Simulation summary

formula	space group	observed	theory	largest local moment [μ_B]	spontaneous magnetization [T]	energetic preference for ferromagnetism over the lowest-lying alternative ordering [meV per magnetic atom]
MnCrF7	C2	-	r2SCAN+U+rVV10	2.40	0.00	-2
AgCrS2	P6_3mc	AgCrS2 (R3m): ordered moment 2.66 μB (for Cr, at 1.5 K, by neutron diffraction, on a powder)	r2SCAN	2.77	0.00	-4